Simulation summary

ZnTe (C2/m, #12) | r2SCAN+D3(BJ) | volume: 27.9 A^3/atom; vs measured: ZnTe (F-43m): volume 28.22 Å³/atom (diffraction)
Zn4CdSe4Te (R3m, #160), -1.6% isotropic strain within the (11-20) plane | HSE06 | volume: 24.9 A^3/atom